Computed values

We ran r2SCAN on CuAlCl4 (C2) and found that its mean atomic volume is 24.9 Å³ per atom. Experimentally, CuAlCl4 (Pna21) has a volume of 25.06 Å³/atom (293 K, diffraction).